## monoclinic Ga2Se2S3 (space group C2/m, #12)
HSE06+D3(BJ) results
mean electron mass: 0.24 m_e

## HP1-SiS2 (space group P21/c), +0.8% uniaxial strain along [010]
rVV10 results
remark: without LO-TO splitting
top optical phonon: 569 cm-1
lab value: unstrained SiS2 (bulk chain structure of edge-sharing tetrahedra, Ibam): highest zone-centre phonon 630 cm⁻¹ (Raman)

## ScNbO4 (space group I41/a)
DFT-PBEsol results
mean electron mass: 1.77 m_e

## WMoPtAl (space group F-43m)
HISS results
density of states within about 0.2 eV of the Fermi level: 0.528 states/eV per atom
mean Fermi velocity: 4.798 10⁵ m/s
shear modulus (Hill average): 86.97 GPa
Young's modulus (Hill average): 234.4 GPa
elastic constant C11: 317.0 GPa
elastic constant C12: 226.7 GPa

## orthorhombic TiSi (space group Cmcm, #63)
rev-vdW-DF2 results
remark: doubtful: it includes the strain energy of another functional's geometry
energy of formation: -0.75 eV/atom
lab value: TiSi (orthorhombic, Pnma): formation enthalpy -39.2 kcal/mol

## orthorhombic Al4AsSb3 (space group Amm2, #38), at 3 GPa
revTPSS results
theoretical smallest direct gap: 0.640 eV

## LiTi2IO6 (space group R3)
WC results
remark: doubtful: it includes the strain energy of another functional's geometry
energy of formation: -2.15 eV/atom

## rhombohedral CdGaBiTe (space group R3m, #160), on the lattice of CdAlBiTe
DFT-PBEsol results
density of states within about 0.2 eV of the Fermi level: 0.046 states/eV per atom

## AgInZrTe3 (space group P21/m)
DFT-r2SCAN results
lattice constant a: 8.957 Å
lattice constant b: 4.188 Å
lattice constant c: 10.13 Å
density: 6.402 g/cm³
mean distance to the nearest neighbour: 2.927 Å
β of the conventional cell: 108.0 °

## tetragonal ScYPt2 (space group P4/mmm, #123)
DFT-r2SCAN results
theoretical band gap: 0.00 eV

## Cu2CdSnTe4 (space group I-42m)
DFT-PBEsol results
lowest optical phonon at the zone centre (negative if imaginary): 41.69 cm⁻¹

## KBeP (space group P-6m2)
PET-MAD-S 1.6+D3(BJ) (machine-learned potential) results
energy of formation: -0.57 eV/atom

## orthorhombic GaAlBP3 (space group Imm2, #44)
DFT-HSE06 results
theoretical band gap: 1.57 eV

## Y3PtAl3Si2 (space group P-62m)
SevenNet-0 (machine-learned potential) results
energy of formation: -0.87 eV/atom

## rhombohedral LaAuO2 (space group R-3m, #166), +1% biaxial strain in the (0001) plane
DD-r2SCANH results
theoretical smallest direct gap: 4.496 eV

## Cs3SO4Br (space group P-43m)
DFT-HSE06 results
density: 3.382 g/cm³
mean distance to the nearest neighbour: 2.285 Å
lattice constant a: 6.559 Å
mean distance from the Br site to its 6 nearest neighbours: 3.279 Å